First-principles data

Ca$_{2}$AsCl [P3m1, trigonal] by GGA-PBE → atomic volume 30 A^3/atom
Mg$_{2}$Cd$_{2}$Zn$_{2}$S$_{5}$O [Cm, monoclinic] by GGA-PBE → atomic volume 21 A^3/atom
aluminum chloride (AlCl3) [C2/m, no. 12] by PET-OMat-S+D3(BJ) (machine-learned potential) → atomic volume 22 A^3/atom [observed: volume = 22.09 Å³/atom (diffraction)]
ordered Hg$_{0.5}$Zn$_{0.5}$Te$_{0.5}$Se$_{0.5}$ [P3m1, trigonal] by GGA-PBE → atomic volume 30 A^3/atom
Rb$_{6}$ClBr$_{5}$ [C2/m, monoclinic] by GGA-PBEsol → atomic volume 33 A^3/atom
ordered WSe$_{0.5}$Te$_{1.5}$ [Pm, monoclinic] by PBE+D3(BJ) → atomic volume 24 A^3/atom
Ge$_{2}$N$_{2}$O [Cmc2$_{1}$, orthorhombic] by GGA-PBEsol → atomic volume 14 A^3/atom [observed: volume = 13.68 Å³/atom (diffraction)]
HfZrCN [R3m, rhombohedral] by GGA-PBEsol → atomic volume 12 A^3/atom
Fe2P2S3Se3 [Cm] by rVV10 → atomic volume 21 A^3/atom
CsRbPtCl6 [F-43m] by MACE-MPA-0 (machine-learned potential) → atomic volume 33 A^3/atom
ordered Mg$_{0.5}$Zn$_{0.5}$Sn$_{0.5}$Ge$_{0.5}$O$_{3}$ [R3, rhombohedral] by GGA-PBEsol → atomic volume 11 A^3/atom
YCuOTe [P3m1, trigonal] by MACE-MPA-0 (machine-learned potential) → atomic volume 21 A^3/atom